Crystal  Space group  lab value  Functional  Compression modulus [GPa]
Ta₂Co₂Ir₃Rh  Fmmm, #69  -  MACE-MPA-0 (machine-learned potential)  317
BAl₄Sb₃As₂  R3m, #160  -  SevenNet-0 (machine-learned potential)  57
W₂O₂Cl₃F₃  Pm, #6  -  rVV10  39
CdPbSe₂  C2/m, #12  -  PET-OMAD-S (machine-learned potential)  56
Zn2TiPbO6  R3  -  PBE0+SOC  183
AgIn2PSe2  I-4m2  -  optPBE-vdW  48
Sc₂InAlN₄  Cmmm, #65  -  PET-OMAD-S (machine-learned potential)  203
BaPt4In  F-43m  -  DFT (PBEsol)  147
Pt₄Ta₃Nb  I4/mmm, #139  -  DFT (PBEsol)  268
Ti3ZnC2  P63/mmc  -  HSE06 hybrid DFT  157
Hf₄O  Pm3̄m, #221  -  HSE06 hybrid DFT  145
InBSb2  C222  -  DFT (PBEsol)  53
CdHg₅S₄Se₂  P1, #1  -  PET-OMat-S+D3(BJ) (machine-learned potential)  29
B2 NiAl  Pm3̄m, #221  bulk modulus 158 GPa  PET-OMAD-S (machine-learned potential)  156
LuAg2GaS4  I-4  -  HSE12s  57
RuAl₅  Pmmm, #47  -  MACE-MPA-0 (machine-learned potential)  125